Calculated properties

Crystal, Space group, Case, Theory, Result, experiment
tellurantimony (antimony telluride), -, -, r2SCAN meta-GGA, volume 34.2 Å³/atom, "volume = 31.97 Å³/atom (302 K, diffraction)"
CaHo8Cu8Pb7, Fmm2, -, r2SCAN meta-GGA, volume 22.6 Å³/atom, -
ScNbNi6, No. 194, N interstitial, r2SCAN meta-GGA, binding energy of one added N atom 0.00 eV; volume that one added N atom takes up 8.5 Å³; change of the cell's net moment with one N atom added 0.00 μB, -
La2HgSb4, P-4m2, (113) surface, r2SCAN+rVV10, work function 4.16 eV, -
TmNiGe2(131) surface, No. 63, -, RPBE, adsorption energy of OH by RPBE -0.80 eV; adsorption energy of Cl by RPBE -1.39 eV; adsorption energy of Cl less that of OH by RPBE -0.585 eV, -
ordered Cd0.25Zn0.75O, No. 156, -, "r2SCAN, without spin-orbit coupling, over all directions", mean electron effective mass 0.16 m_e, -
Sc2RuSi2, No. 12, -, r2SCAN meta-GGA, density 4.79 g/cm³; energy above competing phases 2 meV/atom; cohesive energy 5.67 eV/atom; states at Fermi level 0.55 per eV per atom, -
BaLaAgTe3, No. 62, -, r2SCAN+rVV10, bulk modulus 35 GPa, -
Co3InSn2(10-10) surface, No. 191, -, r2SCAN meta-GGA, adsorption energy of whole H2O in r2SCAN -0.57 eV, -
MgZn15Ge16P32, No. 82, -, r2SCAN meta-GGA, formation energy -0.29 eV/atom, -
CeGeSi(105) surface, No. 109, -, r2SCAN meta-GGA, adsorption energy of whole H2 in r2SCAN -0.45 eV, -
ZrZn, No. 221, -, DFT-LDA, bulk modulus 128 GPa, -
Sr2Pd2Sb(31-1) surface, No. 15, -, r2SCAN meta-GGA, work function 3.17 eV, -
potassium hexafluorohafnate, No. 225, -, r2SCAN meta-GGA, density 4.00 g/cm³; energy above competing phases 92 meV/atom; cohesive energy 5.10 eV/atom, K2HfF6 (C2/c): density = 4.76 g/cm³
Sr4RhO6, No. 167, -, r2SCAN meta-GGA, density 5.64 g/cm³; energy above competing phases -19 meV/atom; cohesive energy 5.21 eV/atom, -
CuAlGeS4, No. 82, -, r2SCAN+rVV10, formation energy -0.73 eV/atom, -